Simulation summary

At the r2SCAN level, the (110) face of CaZnSn intermetallic (space group F4̄3m, #216) (9.3 Å film) shows an electron affinity of 3.55 eV.

At the PBEsol level, iron cobalt germanide (Fe₂CoGe) (space group F4̄3m, #216) shows a lattice parameter a of 5.632 Å. Experiment gives it a = 5.78 Å (polycrystal, 295 K, X-ray diffraction).

According to MACE-MPA-0 (machine-learned potential), Au2Bi3 (space group P63/mmc) has a lowest optical-branch frequency at the BZ center (negative for an imaginary mode) of 20.99 cm-1.

At the rVV10 level, neutral interstitial hydrogen in HfGeO₄ (space group I4₁/amd, #141) (36-atom cell, from the pure elements) (remark: doubtful: it includes the strain energy of another functional's geometry) shows a formation energy E_f of 2.02 eV.

At the r2SCAN level, a neutral vacancy on the aluminum sublattice (site 2 of 5) in ordered W₀.₅Mo₀.₅Al₅ (space group P312, #149) (36-atom cell) shows an average outward displacement of the defect's nearest neighbors of -0.037 Å and a maximum host-atom displacement of 0.127 Å.

At the rMS-RPBEl level, Ag₄GeSb₃ (space group Pm3̄m, #221) (remark: doubtful: it includes the strain energy of another functional's geometry) shows a formation energy from the elements of 0.21 eV atom⁻¹.

According to SCAN+rVV10, BeZn3TeS3 (space group R3m) has a volume per atom of 19.9 Å^3/atom.

At the MGGAC level, the Ga₃NPAs (100) surface (space group Imm2, #44) (3.7 Å film) shows an electron affinity of 4.07 eV.